DFT results

Al1 Si2 Zr6 (space group No. 189), lattice parameters set to Zr6Ga2Al values by r2SCAN meta-GGA -> mean distance to the nearest neighbour 2.847 Å, mean distance from the Si site to its 9 nearest neighbours 2.925 Å
Hf2 Ir6 Pt3 Zr1 (space group No. 12), ε_biax = +1.5% in the (001) plane by HSEsol -> volume 15.4 Å³/atom
LiGaSSe (space group I212121) by HSE06 hybrid DFT -> theoretical smallest direct gap 3.658 eV
Co2 Ge2 La1 (space group No. 139) by DFT (PBEsol) -> phonon-limited resistivity at 300 K 20.4 μΩ cm
Bi1 Li1 O1 Se1 (space group No. 129) by rVV10 -> elastic constant C13 37.64 GPa, elastic constant C33 83.48 GPa, elastic constant C44 25.45 GPa, Poisson's ratio (Hill average) 0.286, longitudinal speed of sound in a polycrystal 3.866 km/s, transverse speed of sound in a polycrystal 2.115 km/s
Ge3 O8 Ti1 (space group No. 47) by r2SCAN meta-GGA -> theoretical band gap 1.83 eV
As1 P1 Ta2 (space group No. 160) by DFT (PBEsol) -> energy of formation -0.51 eV/atom
Li3Ti3Ir3SnSi2 (space group Imm2), +0.75% biaxial strain in the (100) plane by PET-OMAD-S (machine-learned potential) -> energy relative to the unstrained cell 1.422 meV/atom, mean in-plane stress, positive in tension 2.208 GPa
Hf1 S3 (space group No. 11) by r2SCAN+D3(BJ) -> lattice constant a 5.096 Å, lattice constant b 3.595 Å, lattice constant c 8.976 Å, density 5.594 g/cm³, mean distance to the nearest neighbour 2.329 Å, β of the conventional cell 97.33 °; vs experiment: a = 5.114, b = 3.608, c = 8.974 Å (monoclinic ZrSe3-type, powder XRD, on the paper's own axes), density = 5.7 g/cm³
Ag1 Ti2 (space group No. 139) by PBEsol+DMFT -> largest lasting moment of a d shell in the paramagnet 0.113 μB, largest instantaneous moment of a d shell 1.680 μB, mass enhancement of the quasiparticles 1.176
YAgGa2Al (space group I-4m2) by PET-OMat-S (machine-learned potential) -> elastic constant C44 45.88 GPa, Poisson's ratio (Hill average) 0.273, longitudinal speed of sound in a polycrystal 4.680 km/s, transverse speed of sound in a polycrystal 2.617 km/s, elastic Debye temperature 323.3 K
rock-salt MgSe, +2.4% strain applied along the [001] axis by DFT (PBEsol) -> lowest optical phonon at the zone centre (negative if imaginary) 141.3 cm⁻¹, mean electronic relative permittivity 6.645, long-wavelength refractive index (mean over directions) 2.578, birefringence (extraordinary less ordinary index) 0.020; vs experiment: unstrained MgSe (rock salt, Fm-3m): electronic permittivity = 5.9, refractive index = 2.44 (at 589 nm)
Mg1 Se4 Zn3 (space group No. 6) by HSE06 hybrid DFT -> theoretical band gap 2.64 eV
Nb3Al5As (space group C2) by HSE06 hybrid DFT -> theoretical band gap 0.00 eV
Ruddlesden–Popper Sr3Ti2O7 (space group No. 139), ε_biax = +1.6% in the (001) plane by DFT (PBEsol) -> energy relative to the unstrained cell 5.972 meV/atom, mean in-plane stress, positive in tension 4.543 GPa
Ag2 O4 Si1 Zn1 (space group No. 7), (001) plane strained biaxially by +3%, remaining dimensions unchanged by r2SCAN meta-GGA (remark: without LO-TO splitting) -> top optical phonon 888 cm-1
Ca1 O6 Ta1 V1 (space group No. 8) by DFT (PBEsol) -> transverse speed of sound in a polycrystal 2.067 km/s, elastic Debye temperature 269.0 K
Ge2 Si1 Sn1 (space group No. 25) by TPSS -> volume 25.7 Å³/atom
Pb1 S1 Se1 Zn1 (space group No. 156) by DFT (PBEsol) (remark: doubtful) -> static permittivity 19.4
GeCu (space group P63/mmc) by HSE06 hybrid DFT (remark: doubtful) -> mean Fermi velocity 12.56 10⁵ m/s
Cu2 Rh1 Ti1 (space group No. 123) by WC -> energy of formation -0.30 eV/atom
HfZrCTe (space group P-6m2) by rSCAN -> density of states within about 0.2 eV of the Fermi level 0.213 states/eV per atom
Bi1 F1 O2 Pb1 (space group No. 11), +1.5% strain applied along the [001] axis by PBEsol+D3 -> theoretical smallest direct gap 2.358 eV
zinc-blende BeO, ε_biax = +1% in the (110) plane by HSE06+BSE -> binding energy of the lowest direct exciton 0.618 eV, energy of the lowest bright exciton 8.602 eV, refractive index at 589 nm with excitons 1.824; vs experiment: unstrained BeO (hexagonal, P63mc): refractive index = 1.72 (at 589 nm); unstrained BeO (wurtzite, P63mc): exciton binding energy = 175 meV
LiScCuAl (space group F-43m) by HSE06 hybrid DFT -> energy of formation -0.39 eV/atom
In1 O3 Sb1 (space group No. 160), at 4.5 GPa by DD-PBE0 -> theoretical smallest direct gap 5.556 eV
C3 Hf1 W2 (space group No. 164), lattice parameters set to HfNb2C3 values by AM05 -> density of states within about 0.2 eV of the Fermi level 0.479 states/eV per atom
CoNiAgCu (space group Pmm2) by PET-OMat-S (machine-learned potential) (remark: without LO-TO splitting) -> top optical phonon 254 cm-1
Ge1 Si2 Sn1 (space group No. 9), -2% strain applied along the [001] axis by HSE06 hybrid DFT -> lattice constant a 8.162 Å, lattice constant b 8.219 Å, lattice constant c 6.886 Å, density 4.343 g/cm³, mean distance to the nearest neighbour 2.419 Å, shortest distance from Ge to its first shell of neighbours 2.406 Å
ZnO (space group P42/mnm), +1.6% uniaxial strain along [001] by r2SCAN meta-GGA -> theoretical band gap 1.24 eV; vs experiment: unstrained ZnO (wurtzite, P63mc): band gap = 3.2 eV
Bi1 Hg4 P2 Rb1 (space group No. 166) by DFT (PBEsol) -> theoretical band gap 0.00 eV
TiAs (space group P63/mmc) by HSE03 -> theoretical band gap 0.00 eV